Calculated properties

crystal  symmetry  system  functional  remark  volume per atom [Å3/atom]  lab value
cubic GaN  -  -  GFN1-xTB (tight binding)  -  12.9  GaN (P63mc): volume 11.52 Å³/atom (diffraction)
MoWV2Zr2  C2/m, monoclinic  -  SevenNet-0 (machine-learned potential)  -  17.7  -
Fe2PdNi  P4/mmm  +1.5% biaxial strain in the (001) plane  DFT-PBEsol  -  12.2  -
LiMnVF6  P42nm  -  MACE-MPA-0 (machine-learned potential)  -  12.6  volume 11.72 Å³/atom (293 K, diffraction)
AlCuAg  Imm2, orthorhombic  +3% uniaxial strain along [001]  DFT-PBE  -  14.9  -
NiPt4Si5  P3m1, trigonal  -  SevenNet-l3i5 (machine-learned potential)  -  15.9  -
rock-salt ScN  Fm-3m, cubic  -  DFT (LDA)  -  10.9  volume 11.46 Å³/atom (diffraction)
NiAg2Cu4  I4mm  at 8 GPa  vdW-DF-cx  -  12.3  -
NiCoPt2  I-4m2, tetragonal  -  DFT-PBEsol  -  12.9  -
B1 ZnO  -  -  PBE+U  -  10.1  ZnO (P63mc): volume 11.90 Å³/atom (293 K, diffraction)
AlAs  -  -1.5% biaxial strain in the (001) plane  GFN1-xTB (tight binding)  -  21.4  unstrained AlAs (F-43m): volume 22.67 Å³/atom (diffraction)
Pt3Co3Fe2  P-4m2, tetragonal  -  DFT-PBE  -  13.1  -
NbTaY2O8  C222, orthorhombic  -  DFT-PBE  -  15.0  -
W4GaSe8  F-43m  -  DFT-PBE  -  20.9  -
VTi2NbO8  Cmm2, orthorhombic  -  PET-OMat-S (machine-learned potential)  -  11.2  -
WReO6  P4/mmm  at 3 GPa  DFT-PBEsol  -  13.4  -
HfMo2N3  C2/m  +1.6% uniaxial strain along [010]  DFT-r2SCAN  -  10.7  -
BiMgKH6  P3m1, trigonal  -  SevenNet-0 (machine-learned potential)  doubtful: it relaxed to a cell whose proportions differ from the given one's by over 8%  13.4  -
LiLaAg2  P4/mmm  -  DFT-PBE  -  23.9  -
HfZr3O8  Amm2, orthorhombic  -1% uniaxial strain along [100]  DFT-PBE  -  11.4  -
GaInO3  Cm, monoclinic  +3% uniaxial strain along [010]  DFT-PBEsol  -  12.2  unstrained GaInO3 (P63/mmc): volume 11.42 Å³/atom (diffraction)
TiSi2GeO8  P-1, triclinic  at 4 GPa  DFT-r2SCAN  -  8.7  -
rock-salt ZnTe  Fm-3m  -  AM05  -  22.6  ZnTe (F-43m): volume 28.08 Å³/atom (diffraction)
IrRu2NbO8  Imm2, orthorhombic  at 10 GPa  r2SCAN+D3(BJ)-ATM  -  10.5  -
YBiIn2O6  P-3m1  +3% biaxial strain in the (0001) plane  DFT-PBEsol  -  14.9  -
Ge3C  R3m, rhombohedral  -  GFN1-xTB (tight binding)  -  18.6  -
Au2Hf  I4/mmm, tetragonal  -  DFT-r2SCAN  -  18.3  -
WVO5  Amm2, orthorhombic  -  SevenNet-0 (machine-learned potential)  -  13.3  -
GaB3N3P  Pmm2, orthorhombic  -  PBE+D3(BJ)  -  11.8  -
Mg4SnSiO8  F-43m  -1.6% biaxial strain in the (001) plane  SevenNet-0 (machine-learned potential)  -  10.5  -
ZrTi2N3  I4/mmm, tetragonal  -  DFT-PBEsol  -  10.3  -
As2ScB3N6  P3m1, trigonal  -  GFN1-xTB (tight binding)  -  10.1  -